orthorhombic Nb3V2CN4 (#38), B-on-N substitution (B(N)) (site 2 of 4), B doping level: 12.5%
functional: DFT (r2SCAN)
lattice constant a: 2.790 Å
lattice constant b: 2.921 Å
lattice constant c: 25.21 Å
mean distance from the doped site to its 6 nearest neighbours: 2.240 Å
change in volume per atom: 1.786 %

monoclinic NaSb (#14)
functional: DFT (r2SCAN)
lattice constant a: 6.791 Å
lattice constant b: 6.336 Å
lattice constant c: 12.48 Å
experimental value: a = 6.8, b = 6.34, c = 12.48 Å (experimental cell quoted from Crystal Structures 1, on the paper's own axes)

monoclinic MoReS4 (#8)
functional: PBE+D3(BJ)
lattice constant a: 12.15 Å
lattice constant b: 3.119 Å
lattice constant c: 5.462 Å
density: 6.662 g/cm³
mean distance to the nearest neighbour: 2.386 Å
β of the conventional cell: 98.74 °

CuPt-ordered In0.5Ga0.5Sb
functional: DFT-PBE
lattice constant a: 4.545 Å
lattice constant c: 22.31 Å

rhombohedral HfTiBN (#160), C-on-N substitution (C(N)), C doping level: 14.3%
functional: DFT-PBEsol
lattice constant a: 3.161 Å
lattice constant c: 15.84 Å
mean distance from the doped site to its 6 nearest neighbours: 2.226 Å
change in volume per atom: 0.444 %

MoPt2Si3 (Pmc21), Zn substituting for Si (next to 2 Mo, 4 Pt and 2 Si), 1 in 12
functional: DFT-PBEsol
lattice constant a: 3.485 Å
lattice constant b: 9.189 Å
lattice constant c: 5.467 Å
mean distance from the doped site to its 8 nearest neighbours: 2.616 Å
change in volume per atom: 0.349 %

hexagonal YSc3B8 (#191), N-on-B substitution (N(B)) (site 1 of 2), 1/16 substitution
functional: DFT (r2SCAN)
lattice constant a: 6.305 Å
lattice constant c: 3.636 Å
mean distance from the doped site to its 3 nearest neighbours: 1.786 Å
change in volume per atom: -1.928 %

tetragonal Co2HfSi2 (#139)
functional: DFT-PBEsol
lattice constant a: 3.689 Å
lattice constant c: 9.532 Å
density: 9.023 g/cm³
mean distance to the nearest neighbour: 2.342 Å
mean distance from Hf to its 16 nearest neighbours: 2.934 Å